compound	space group	case	method	remark	result	observed
cubic MgLaYAl	P-43m	-	revTPSS	doubtful: it includes the strain energy of another functional's geometry	E − E(F-43m ordering) 17.91 meV/atom	-
orthorhombic HfIrSn	Pnma	-	LDA	-	electronic density of states near the Fermi level (within about 0.4 eV) 0.475 states/eV per atom	-
rhombohedral ZnPb4S5	R-3m	-	PBEsol	-	E_form -0.51 eV/atom	-
tetragonal Ag2CdSiS4	I-42m	-	PBEsol	-	m_h* (harmonic average over directions) 0.876 m_e; VRH shear modulus G 18.18 GPa; polycrystalline Young's modulus (Hill) 50.14 GPa; elastic stiffness c11 85.06 GPa; elastic stiffness c12 62.09 GPa	-
monoclinic TiS2Br2	C2/m	-	r2SCAN+D3(BJ)	-	E_form -1.27 eV/atom	-
rhombohedral CdInSbSe	R3m	-	PBEsol	-	E_form -0.29 eV/atom	-
36H-SiC	P3m1	+2.25% shear strain between [0001] and [11-20]	PET-MAD-S 1.6+D3(BJ) (machine-learned potential)	-	strain energy E_s 2.346 meV/atom; shearing stress 3.322 GPa	-
trigonal W3S2Se2Te2	P3m1	-	PET-OMat-S+D3(BJ) (machine-learned potential)	-	mean atomic volume 21.0 Å^3/atom	-
CoPSiO	Pmc21	-	HSE06	-	maximum local spin moment 1.944 μ_B	-
monoclinic Ga5AlN3P3	Cm	-	PBEsol	-	mean atomic volume 15.2 Å^3/atom	-
monoclinic La4AgSe7	C2/m	-	r²SCAN	-	E_form -1.89 eV/atom	-
orthorhombic NbCr5	Cmmm	-	SevenNet-l3i5 (machine-learned potential)	without LO-TO splitting	top zone-centre optical mode 283 1/cm	-
tetragonal rutile VO2	-	+1.12% shear strain between [110] and [001]	PBEsol+DMFT	-	largest long-lived d-shell local moment in the paramagnetic state 0.659 μ_B; maximum instantaneous local moment of a d shell 1.577 μ_B; m*/m_band 2.023	-
tetragonal Cs2SnCl2At2	I4/mmm	-	PBEsol	-	mean atomic volume 42.2 Å^3/atom	-
In2Ga3P5	Cm	-	PBEsol	-	m_h* (harmonic average over directions) 0.183 m_e	-
monoclinic C5FeO5	C2/c	-	r2SCAN+D3(BJ)	-	calculated energy gap 3.87 eV	-
AsS	Fm-3m	-	rev-vdW-DF2	-	mean atomic volume 19.1 Å^3/atom	AsS (P21/c): volume 24.96 Å³/atom (293 K, diffraction)
KNaBeGeCl6	R3	+1% biaxial strain in the (0001) plane	PET-OMat-S+D3(BJ) (machine-learned potential)	-	strain energy E_s 0.379 meV/atom; average of the two in-plane principal stresses (tension taken as positive) 0.215 GPa	-
monoclinic Fe2Pt	C2/m	at 3 GPa	PBEsol+DMFT	-	largest long-lived d-shell local moment in the paramagnetic state 2.445 μ_B; maximum instantaneous local moment of a d shell 2.721 μ_B	-
monoclinic C14H24Ge2	C2/m	-	r2SCAN+rVV10	doubtful	m_h* (harmonic average over directions) 2.580 m_e	-
orthorhombic Rh3Co4Pt	Pmm2	-	r²SCAN	-	total magnetic moment per atom 1.36 μB/atom	-
tetragonal NpCuAsO	P4/nmm	-	HSE06	-	electronic density of states near the Fermi level (within about 0.2 eV) 0.568 states/eV per atom; spin polarization near E_F 81.03 %; maximum local spin moment 2.883 μ_B	-
monoclinic In3Sn4	C2/m	-	PBEsol	-	electronic density of states near the Fermi level (within about 0.2 eV) 0.516 states/eV per atom	-
tetragonal Na2TlPTe4	I-42m	-	DSH	-	calculated smallest valence-to-conduction band gap at the same k-point 1.642 eV	-
orthorhombic Ca3AlN3	Cmcm	-	SevenNet-l3i5 (machine-learned potential)	-	K_0 78 GPa	-
orthorhombic CuC2N3	Cmcm	+1% uniaxial strain along [001]	HSE06+D3	doubtful	m_h* (harmonic average over directions) 1.010 m_e	-
Ca2SiO4	P21/m	-	HSE06	-	d_avg (O site to first-shell neighbours) 1.633 Å	-
Ba2RuCoO6	Fm-3m	-	TM	-	E_form -1.91 eV/atom	-
tetragonal Nb3Os	P4/mmm	-	RPA@PBEsol	doubtful: it includes the strain energy of another functional's geometry	E_form -0.26 eV/atom	-
monoclinic C2I4O2Pt2	C2/c	-2.25% biaxial strain in the (001) plane, other dimensions held	r2SCANh	-	calculated smallest valence-to-conduction band gap at the same k-point 2.486 eV	-
Sr3Bi2	R-3	-	LDA	doubtful: it includes the strain energy of another functional's geometry	E_form -0.97 eV/atom	-
rhombohedral MgMn4Ga3	R-3m	-	PET-OMat-S (machine-learned potential)	-	mean atomic volume 14.0 Å^3/atom	-